Calculated properties

wurtzite boron antimonide was studied in AM05, where its computed band gap equals 0.9 eV.
MgZn5STe5 (P3m1) was studied in HSEsol, where its computed band gap equals 1.4 eV.
Within WC, orthorhombic Rb2VPAs (Immm) is found to have a computed band gap of 0.0 eV.
orthorhombic HfWB2 (Amm2) was studied in LDA, where its computed band gap equals 0.0 eV.
Within PBEsol, siderite (FeCO3) (R-3c) (+1.5% uniaxial strain along [1-100]) is found to have a computed band gap of 0.0 eV.
orthorhombic SnGeS2 (Pmn2_1) (under 8 GPa) was studied in GW (G₀W₀@PBE), where its computed band gap equals 0.6 eV.
monoclinic In3AlO6 (Cm) (under 4 GPa) was studied in HSE06@PBE, where its computed band gap equals 3.1 eV.
Within optB88-vdW, AgBiOTe (P4/nmm) (+3.38% shear strain between [100] and [001]) (remark: doubtful: the gap is so narrow that the bands may be crossed or inverted) is found to have a computed band gap of 0.1 eV.
Within PBE, rhombohedral Ga3Al2PAs4 (R3m) (uniaxial [0001] strain of -2%) is found to have a computed band gap of 0.8 eV.
Within PBEsol, 3R-copper indium oxide is found to have a computed band gap of 0.4 eV.
K2LiVS4 (Fddd) was studied in HSE06, where its computed band gap equals 2.6 eV.
Within r2SCAN, tetragonal lanthanum aluminium oxide (I4/mcm) (uniaxial [001] strain of +2%) is found to have a computed band gap of 3.8 eV. In experiments on unstrained LaAlO3 (perovskite), the band gap is 5.6 eV (d-state bandgap).
Within PBEsol, Sn2TiSiO8 (I-4m2) is found to have a computed band gap of 2.2 eV.
tetragonal In2PAs (P-4m2) (uniaxial [001] strain of +4.5%) was studied in HSE06, where its computed band gap equals 0.7 eV.
Within PBE, orthorhombic SiGe (Imm2) (remark: doubtful: the gap is so narrow that the bands may be crossed or inverted) is found to have a computed band gap of 0.1 eV. Experimentally, Si0.5Ge0.5 (alloy, amorphous) has an optical gap of 1.45 eV (film, hydrogenated a-Si,Ge:H, about 50 at.% Ge, glow discharge, Tauc plot).
Within RPBE, orthorhombic NaCuHBr2 (Pmmm) (under 5 GPa) is found to have a computed band gap of 0.0 eV.
Within PBE0, LiBr (P63/mmc) is found to have a computed band gap of 6.7 eV. When LiBr (NaCl structure, Fm-3m) is measured, the band gap is 7.6 eV.
Within LDA, CdSnO2 (P4mm) (at 1.5 GPa) is found to have a computed band gap of 0.2 eV.
beta-trisilicon tetranitride (P6_3/m) was studied in HSE06, where its computed band gap equals 5.7 eV. Experiment gives Si3N4 (amorphous) a band gap of 5.0 eV (approximate value).
anti-NiAs-type niobium(III) nitride (atoms initially in the NiAs-type arrangement) was studied in PW91, where its computed band gap equals 0.0 eV. Experimentally, NbN (phase not stated) has a band gap of 0 eV (a metal, no gap).
TaNbN (P4/nmm) (-0.8% uniaxial strain along [110]) was studied in PBE, where its computed band gap equals 0.0 eV.
Within WC, BaAu5 (P6/mmm) is found to have a computed band gap of 0.0 eV. Experiment gives BaAu5 (P6/mmm) a band gap of 0 eV (a metal, no gap).
cubic ThPt2 (Fd-3m) was studied in LDA, where its computed band gap equals 0.0 eV. As measured, ThPt2 (I4/mmm) has a band gap of 0 eV (metallic, no gap).
Within PBE+D3(BJ), monoclinic Hf3ZrS8 (C2/m) (biaxial ε_∥ = +1.5%, (100) plane) is found to have a computed band gap of 0.8 eV.
GeSi2 (C2/m) (+3.6% uniaxial strain along [100], other dimensions held) was studied in PBEsol, where its computed band gap equals 0.3 eV.
Within GW (G₀W₀@PBE), WSSe (P-6m2) (remark: doubtful) is found to have a computed band gap of 1.2 eV. Experiment gives WSSe (P3m1) an optical gap of 1.9 eV (film, 1 layer, 0 K, photoluminescence).
monoclinic AlB5As6 (Pm) (biaxial ε_∥ = +2%, (100) plane) was studied in GFN1-xTB (tight binding), where its computed band gap equals 0.4 eV.
Within GW (G₀W₀@PBE), W2Se3S (Cm) (+3% biaxial strain in the (100) plane, other dimensions held) is found to have a computed band gap of 1.1 eV.
orthorhombic SnGeN2 (Ima2) (biaxial ε_∥ = +1%, (001) plane) was studied in PBEsol, where its computed band gap equals 0.6 eV.
Within LDA, tetragonal NaLaZr2O6 (P4/mmm) (under 6 GPa) is found to have a computed band gap of 3.2 eV.
tetragonal Ba2ScSbO6 (P4/mmm) was studied in HSEsol, where its computed band gap equals 2.0 eV. Measurements on Ba2ScSbO6 (Fm-3m) find a band gap of 4.2 eV (powder, diffuse reflectance).
Within HSE06, monoclinic Nb3V2N5 (C2/m) (remark: not the ground state) is found to have a computed band gap of 0.0 eV.